DFT results

Crystal & Symmetry & System & Method & Remark & Result & measured \\
\hline
V3FeSi4 & R3 & - & MACE-MPA-0 (machine-learned potential) & - & bulk modulus 158 GPa & - \\
Rb₅Hg₃ & P3m1 & - & RPBE & - & density of states N(E) averaged over approximately EF ± 0.2 eV 0.605 states/eV per atom & - \\
hcp Ag & P63/mmc & - & GFN1-xTB (tight binding) & - & V/N 18.9 Å³/atom & volume 17.81 Å³/atom (diffraction) \\
NiPS3 & C2/m & +1% uniaxial strain along [100] & vdW-DF-cx & not the ground state & density of states N(E) averaged over approximately EF ± 0.2 eV 0.651 states/eV per atom; spin polarization P close to the Fermi level 6.57 %; highest spin moment of any atom 0.835 Bohr magnetons & unstrained NiPS3 (monoclinic layered honeycomb, C2/m): ordered moment 1.05 μB (for Ni, quoted from earlier experiment) \\
NaLaTi₂O₆ & Amm2 & +1.2% biaxial strain in the (010) plane & PBE & - & calculated Eg (direct) 2.092 eV & - \\
zinc-blende AlN & - & - & PBE & - & theoretical density 3.183 g/cm3; mean NN distance 1.908 Å; unit cell dimension a 4.406 Å; mean bond length between the Al site and its 4 nearest neighbours 1.908 Å & a = 4.38 Å (zincblende, 298 K); AlN (wurtzite, P63mc): density 3.26 g/cm³ (300 K) \\
Ge₃SiO₈ & C2/m & +1.5% shear strain between [100] and [010] & PBEsol & - & calculated band gap 2.24 eV & - \\
thortveitite (Sc₂Si₂O₇) & C2/m & +1% biaxial strain in the (001) plane & PBEsol & - & V/N 11.6 Å³/atom & unstrained Sc2Si2O7 (C2/m): volume 11.47 Å³/atom (diffraction) \\
AsBN2 & R3m & - & LDA & - & V/N 11.8 Å³/atom & - \\
calcite-type ScBO₃ & R-3c & +1% biaxial strain in the (11-20) plane & PBE & - & ΔE vs. the undeformed cell 1.547 meV per atom; avg. in-plane stress (+ = tension) 2.719 GPa & - \\
TiAsCl & P3m1 & - & PBE+D3(BJ) & - & calculated band gap 0.50 eV & - \\
Al3B3N4As2 & P3m1 & at 1.5 GPa & PET-OMAD-S+D3(BJ) (machine-learned potential) & - & V/N 11.2 Å³/atom & - \\
ZrTaW₄N₆ & P3m1 & +1.5% biaxial strain in the (0001) plane & PBEsol & - & unit cell dimension a 2.966 Å; c lattice constant 16.55 Å; theoretical density 14.37 g/cm3; mean NN distance 2.166 Å; min. Ta–1NN distance 2.208 Å; maximum distance from Ta to its first-shell neighbors 2.208 Å & - \\
Co₂NiSi₆ & P-3m1 & +1.2% biaxial strain in the (11-20) plane & GFN1-xTB (tight binding) & - & ΔE vs. the undeformed cell 2.097 meV per atom; avg. in-plane stress (+ = tension) 1.938 GPa & - \\
LaLuCO & R3m & - & SevenNet-0 (machine-learned potential) & - & C44 28.12 GPa; VRH Poisson's ratio 0.354; vL (polycrystal) 4.318 km/s; polycrystalline transverse sound velocity 2.050 km/s; Debye characteristic temperature from elastic data 269.4 K & - \\
BaSr₂Ti₂SnO₉ & P3m1 & +2% biaxial strain in the (11-20) plane & PET-OMat-S (machine-learned potential) & - & ΔE vs. the undeformed cell 7.796 meV per atom; avg. in-plane stress (+ = tension) 4.456 GPa & - \\